CdCl2, sheet, -1% biaxial strain in its plane by r2SCAN => electron affinity (EA) 3.63 eV
Bi$_{2}$S$_{3}$, 2D form, ε$_{xx}$ = +6%, other strain components zero, x ∥ shortest lattice vector by PBE+D3 (remark: doubtful) => hole effective mass m$_{h}$* harmonically averaged over directions 0.813 m_0
NaGe$_{5}$ (space group #113), -1% [110] uniaxial strain by PBEsol => electronic density of states near the Fermi level (within about 0.4 eV) 0.198 states/eV per atom, uniaxial stress σ (positive in tension) -1.358 GPa
B-Ta2O5 (space group C2/c), +2.25% biaxial strain in the (010) plane by optB88-vdW => calculated minimum direct band gap 3.143 eV [experiment: unstrained Ta2O5 (Amm2): band gap 4.0 eV (powder, diffuse reflectance)]
Sb$_{3}$AsSe$_{3}$ (space group #160), -2.4% [1-100] uniaxial strain by r²SCAN+rVV10 => volume 30.9 Å³ per atom
LiMo$_{3}$Se$_{6}$ (space group #164) by GFN1-xTB (tight binding) (remark: doubtful: it relaxed to a cell whose proportions differ from the given one's by over 8%) => C33 103.6 GPa, C44 18.22 GPa, Poisson's ratio (Hill) 0.298
rhombohedral BiFeO$_{3}$ (space group #161), 7.5 GPa by PBEsol => lowest optical phonon frequency at Γ (imaginary shown as negative) 103.0 1/cm
CdZn$_{2}$Te$_{3}$ (space group #119), sheared by +4.5% between the [001] and [110] axes by LDA (remark: without LO-TO splitting) => maximum zone-center phonon frequency (no LO-TO splitting) 205 1/cm
delafossite AgCrO$_{2}$ by PBE => net magnetization 0.57 μB per atom
CoPd$_{3}$Ni$_{2}$ (space group #12), -3% [001] uniaxial strain by LDA => net magnetization 0.69 μB per atom
Cd$_{2}$TeSe (space group #115), (110)-plane biaxial strain: -2.4% by mBJ => effective mass of electrons 0.15 m_0
hexagonal GaN, (11-20)-plane biaxial strain: +2.4% by GFN1-xTB (tight binding) => energy relative to the unstrained structure 8.959 meV per atom, mean in-plane stress σ$_{∥}$ (positive = tensile) 4.463 GPa
BiSbSeTe$_{2}$ (space group #160), (0001)-plane biaxial strain: +0.75% by PBE+D3(BJ) => lowest optical phonon frequency at Γ (imaginary shown as negative) 45.25 1/cm
CaCl$_{2}$ (space group #225), (001)-plane biaxial strain: +1% by PBEsol => mass density 2.495 g/cm³, mean nearest-neighbor separation 2.884 Å, d$_{min}$(Cl–first shell) 2.884 Å, first-shell Cl bond distance (max.) 2.884 Å, ε$_{⊥}$ (normal to the (001) plane) -0.357 % [experiment: unstrained CaCl2 (hydrophilite, Pnnm): density 2.22 g/cm³ (synthetic)]
rock-salt PbTe (space group Fm-3m), -0.5% biaxial strain in the (001) plane by PBEsol (remark: doubtful) => one-third of the trace of the high-frequency dielectric tensor 30.89, directionally averaged long-wavelength refractive index 5.558 [experiment: unstrained PbTe (Fm-3m): electronic permittivity 32.8, refractive index 5.48 (at 18520 nm)]
YIn$_{2}$N$_{3}$ (space group #164) by PBE => C33 292.1 GPa, C44 70.41 GPa, Poisson's ratio (Hill) 0.272, polycrystalline P-wave velocity 6.040 km s⁻¹, polycrystalline shear wave velocity 3.380 km s⁻¹, Debye temperature from elastic constants 469.2 K
VO2 (space group Pmc21), +1.5% biaxial strain in the (001) plane by PBE (remark: not the ground state) => net magnetization 0.00 μB per atom
InGa2As3 (space group Imm2) by MACE-MPA-0 (machine-learned potential) (remark: without LO-TO splitting) => maximum zone-center phonon frequency (no LO-TO splitting) 243 1/cm
SnZnGe$_{2}$N$_{4}$ (space group #8) by PBEsol => calculated minimum direct band gap 0.802 eV
Ca$_{2}$Ge (space group #194) by r2SCAN (remark: doubtful: it includes the strain energy of another functional's geometry) => ΔE$_{f}$ -0.65 eV atom⁻¹
Al$_{2}$S$_{3}$ (space group #164) by PBE+D3(BJ) => Hill-averaged shear modulus G$_{H}$ 26.28 GPa, E$_{Hill}$ 66.43 GPa, C11 164.7 GPa, C12 48.32 GPa, C13 10.05 GPa
MgZnCu (space group #74) by PBE => ΔE$_{f}$ -0.19 eV atom⁻¹
TaZrTi2O8 (space group Cmm2) by WC (remark: doubtful) => electronic density of states near the Fermi level (within about 0.4 eV) 0.344 states/eV per atom, spin polarization ratio near the Fermi energy 54.72 %
RuNb3O8 (space group Immm) by SCAN => electronic density of states near the Fermi level (within about 0.4 eV) 0.224 states/eV per atom
GeSi4 (space group R3m), +1.5% uniaxial strain along [11-20] by PBEsol => length of lattice vector a 3.875 Å, length of lattice vector c 47.25 Å, mass density 2.971 g/cm³, mean nearest-neighbor separation 2.359 Å, d$_{min}$(Si–first shell) 2.347 Å, first-shell Si bond distance (max.) 2.402 Å
Hg$_{2}$STe (space group #129), 3 GPa by LDA => electronic density of states near the Fermi level (within about 0.2 eV) 0.458 states/eV per atom
BaFe2HfO6 (space group P4/mmm) by PBEsol => net magnetization 0.39 μB per atom
anatase-type SnO$_{2}$ by r²SCAN+D3(BJ) (remark: doubtful: it includes the strain energy of another functional's geometry) => ΔE$_{f}$ -1.90 eV atom⁻¹ [experiment: SnO2 (rutile, P42/mnm): formation enthalpy -138.8 kcal/mol]
SrZnOsO$_{4}$ (space group #107) by MACE-MPA-0 (machine-learned potential) (remark: without LO-TO splitting) => maximum zone-center phonon frequency (no LO-TO splitting) 820 1/cm
W$_{2}$Ni$_{3}$Co$_{3}$ (space group #38) by PBE (remark: doubtful: it includes the strain energy of another functional's geometry) => ΔE$_{f}$ -0.06 eV atom⁻¹
Ge$_{4}$S$_{2}$SeTe (space group #6), (001)-plane biaxial strain: +2% by GLLB-SC => hole effective mass m$_{h}$* harmonically averaged over directions 0.460 m_0
Ge$_{5}$Si$_{9}$ (space group #160), +1.5% [0001] uniaxial strain by GFN1-xTB (tight binding) => hole effective mass m$_{h}$* harmonically averaged over directions 0.227 m_0, energy relative to the unstrained structure 2.022 meV per atom, uniaxial stress σ (positive in tension) 1.891 GPa